Calculated properties

## PtNi6 (space group C2/m), spins ferromagnetic
WC results
magnetic moment: 0.57 μ_B/atom

## B3NPAs (space group P3m1)
DFT-PBE results
E_f: -0.04 eV per atom

## Sn2SSe (space group Amm2)
DFT-r2SCAN results
calculated band gap: 0.65 eV

## Au2CdGeSe4 (space group I-42m)
DFT-r2SCAN results
remark: without LO-TO splitting
maximum zone-center phonon frequency (no LO-TO splitting): 248 1/cm

## MgHgS2 (space group R3m)
DFT-PBEsol results
length of lattice vector a: 4.097 Å
unit-cell parameter c: 19.77 Å
ρ: 5.011 g/cm3
nearest-neighbor distance averaged over all atoms: 2.474 Å
minimum first-shell distance around S: 2.450 Å
maximum first-shell bond length around sulfur: 2.543 Å

## ScTaO4 (space group Pc)
SevenNet-0 (machine-learned potential) results
remark: without LO-TO splitting
maximum zone-center phonon frequency (no LO-TO splitting): 771 1/cm

## AlBN2 (space group P-6m2), at 6 GPa
DFT (LDA) results
direction-averaged hole mass mh (harmonic mean): 1.623 m_0

## zinc-blende BeS (space group F-43m)
HSE06@PBE results
calculated band gap: 4.13 eV
expt.: band gap = 5.5 eV

## NbAlN (space group P4/nmm)
DFT-r2SCAN results
average DOS within approximately ±0.2 eV of the Fermi level: 0.349 states/eV per atom

## Hf3Ni2Si3 (space group Cmcm)
MACE-MPA-0 (machine-learned potential) results
average volume per atom: 15.3 A^3/atom
expt.: volume = 15.35 Å³/atom (diffraction)

## ScAlSi2O7 (space group C2), +1.5% biaxial strain in the (100) plane, other dimensions held
rigid-ion Morse (force field) results
strain energy: 6.038 meV per atom
average in-plane stress (σxx + σyy)/2 (tensile > 0): 5.832 GPa

## MgCo3O4 (space group P3m1)
DFT-PBEsol results
remark: not the ground state; without LO-TO splitting
maximum zone-center phonon frequency (no LO-TO splitting): 572 1/cm

## NaCoCl3 (space group Cmcm)
MACE-MPA-0 (machine-learned potential) results
incompressibility: 37 GPa

## alpha-quartz GeO2, +1.5% uniaxial strain along [1-100], other dimensions held
SevenNet-0 (machine-learned potential) results
strain energy: 0.553 meV per atom
applied uniaxial stress (σ > 0 for tension): 0.818 GPa

## Ir2GeSi (space group P2_1/m)
DFT-r2SCAN results
average DOS within approximately ±0.2 eV of the Fermi level: 0.482 states/eV per atom

## Sr2HfFeO6 (space group Fm-3m), -0.8% biaxial strain in the (001) plane
DFT-PBEsol results
magnetic moment: 0.20 μ_B/atom

## W6RuPt (space group P4/mmm)
DFT-PBEsol results
length of lattice vector a: 3.940 Å
unit-cell parameter c: 7.886 Å
ρ: 18.98 g/cm3
nearest-neighbor distance averaged over all atoms: 2.780 Å

## Ba2SrTi3O9 (space group Amm2)
DFT-PBE results
E_f: -3.12 eV per atom

## fcc Ni
LDA (VWN) results
average DOS within approximately ±0.2 eV of the Fermi level: 1.775 states/eV per atom
⟨vF⟩: 2.702 10⁵ m/s
spin polarization ratio near the Fermi energy: -79.51 %
largest atomic spin magnetic moment: 0.636 μ_B
expt.: ordered moment = 0.6 μB (fcc, for Ni, 0 K, neutron diffraction)

## Pd2Pt2GeSi (space group P-6m2)
DFT-PBEsol results
average volume per atom: 14.4 A^3/atom

## wurtzite ZnSe (space group P63mc), -0.5% uniaxial strain along [0001]
DFT-PBEsol results
static εr: 10.0
expt.: unstrained ZnSe (phase not stated): static permittivity = 9.1 (single crystal, low frequency, cubic)

## GaAlO3 (space group R3c), -1.2% biaxial strain in the (0001) plane
PBE0@PBE results
calculated band gap: 6.63 eV
expt.: GaAlO3 (alloy, R-3c): band gap = 6.45 eV (film, XPS energy-loss onset)

## LiO3Cl (space group P2_1/m)
DFT-PBEsol results
Li-site bond length averaged over the 9 nearest neighbours: 2.549 Å

## Ge8Se3Te5 (space group Cm), +3% biaxial strain in the (001) plane, other dimensions held
DFT-r2SCAN results
nearest-neighbor distance averaged over all atoms: 2.720 Å
minimum first-shell distance around Se: 2.588 Å
maximum first-shell bond length around selenium: 3.417 Å